[r2SCAN+rVV10] orthorhombic Cr2Mn (Cmcm, #63), +1.6% biaxial strain in the (010) plane, other dimensions held: computed band gap = 0.0 eV
[HSE06] tetragonal ZrSnO4 (I4_1md, #109): computed band gap = 4.0 eV
[MACE-MPA-0 (machine-learned potential)] orthorhombic MoNi (Pmma, #51): wavenumber of the lowest-lying optical phonon at the Brillouin zone centre (negative if imaginary) = 51.37 cm⁻¹
[DD-r2SCANH] tetragonal Ba2ScTaO6 (I4/mmm, #139), on the lattice of Ba2YTaO6: computed band gap = 5.3 eV; vs lab value: unstrained Ba2ScTaO6 (Fm-3m): band gap = 4.66 eV (powder, diffuse reflectance)
[PET-OMAD-S (machine-learned potential)] Ag2GaBSe4 (I-4): C44 = 16.28 GPa, VRH Poisson's ratio = 0.382, longitudinal wave speed c_L in a polycrystal = 3.894 km/s, transverse wave speed c_T in a polycrystalline solid = 1.704 km/s, Debye temperature Θ_D from the average sound velocity = 206.3 K
[PBEsol] PtZnAg2 (P-6m2) (remark: without LO-TO splitting): highest optical phonon frequency at Γ = 205 cm⁻¹
[HSE12s] Au2AgAl (P4/mmm), on the lattice of Au2AgZn: computed band gap = 0.0 eV
[mBEEF] orthorhombic Mg2HgZnTe2Se2 (Pmm2, #25): harmonic average of the effective mass of holes over crystal directions = 0.306 m_e, mixing energy relative to Mg2HgZnTe4 and Mg2HgZnSe4 in the Pmm2 structure = 17.64 meV/atom
[r2SCAN+SOC] B-Ta2O5 (C2/c, #15), -1% biaxial strain in the (001) plane: V/N = 12 Å3/atom; vs lab value: unstrained Ta2O5 (Pmmm): volume = 12.73 Å³/atom (diffraction)
[PBEsol] Bi2Ti4O11 (C2/m), +1% uniaxial strain along [010], other dimensions held: wavenumber of the lowest-lying optical phonon at the Brillouin zone centre (negative if imaginary) = -43.38 cm⁻¹
[PET-OMAD-S (machine-learned potential)] cubic YSc3S4 (Pm-3m, #221): K_0 = 104 GPa
[HSE06] NbNiCu (I4mm) (remark: without LO-TO splitting): highest optical phonon frequency at Γ = 259 cm⁻¹
[HSE06] monoclinic Cd4SnGeO8 (C2/m, #12), +1% biaxial strain in the (010) plane: wavenumber of the lowest-lying optical phonon at the Brillouin zone centre (negative if imaginary) = 61.50 cm⁻¹
[WC] Zr3Zn (Pm-3m): density of states N(E) averaged over approximately E_F ± 0.2 eV = 0.902 states/eV per atom
[LDA] rhombohedral NiGeSb (R-3m, #166), on the lattice of NiSnSb: density of states N(E) averaged over approximately E_F ± 0.2 eV = 0.611 states/eV per atom
[r2SCAN+D3(BJ)] VTi2Se6 (R-3): wavenumber of the lowest-lying optical phonon at the Brillouin zone centre (negative if imaginary) = 105.3 cm⁻¹
[HSE06] Zr2Nb2SnGe (Cmcm): computed band gap = 0.0 eV
[MACE-MPA-0 (machine-learned potential)] orthorhombic WRu2Cu (Cmcm, #63): formation energy from the elements = 0.1 eV per atom
[r2SCAN] tetragonal Sr2CaMgO4 (I-4m2, #119): harmonic average of the effective mass of holes over crystal directions = 1.138 m_e, Γ-point frequency of the computational cell's topmost phonon branch = 429.6 cm⁻¹
[r2SCAN] hexagonal MoRu (P-6m2, #187): V/N = 15 Å3/atom
[DSH] orthorhombic BAl2N3 (Cmc2_1, #36): computed E_g^dir = 7.009 eV
[MS-PBEl] In3AlGa2P5Bi (Cm) (remark: doubtful: it includes the strain energy of another functional's geometry): formation energy from the elements = -0.2 eV per atom
[PBEsol] cubic Sc4SbAs3 (Pm-3m, #221) (remark: doubtful: the k-mesh, or the interpolation on it, may be too coarse): orientation-averaged linear thermal expansion coefficient α_L(300 K) = 11.08 ppm/°C, mean Gruneisen parameter ⟨γ⟩ (300 K) = 1.544
[r2SCAN] CuAu-ordered GaAlN2, at 4 GPa: V/N = 11 Å3/atom
[r2SCAN] trigonal Pd2CuAl3 (P-3m1, #164): ρλ along the c-axis = 15.57 10⁻¹⁶ Ω m²
[PET-OMat-S (machine-learned potential)] trigonal Co2AlGe2 (P-3m1, #164): V/N = 14 Å3/atom
[HSE06] NaGaSn (P63/mmc): V/N = 28 Å3/atom
[r2SCAN] ZnGa2SeSTe2 (P1): ε(0) = 11
[r2SCAN] orthorhombic MoPd2 (Immm, #71): V/N = 15 Å3/atom
[PBEsol] orthorhombic MgSe (Pmmn, #59): computed band gap = 2.5 eV; vs lab value: MgSe (zinc blende, F-43m): band gap = 4.05 eV (300 K)
[EAM (force field)] Ta10NiPt (C2/m): K_0 = 174 GPa
[PET-OMat-S (machine-learned potential)] 2H-Ag, +2.25% shear strain between [0001] and [11-20]: wavenumber of the lowest-lying optical phonon at the Brillouin zone centre (negative if imaginary) = 62.23 cm⁻¹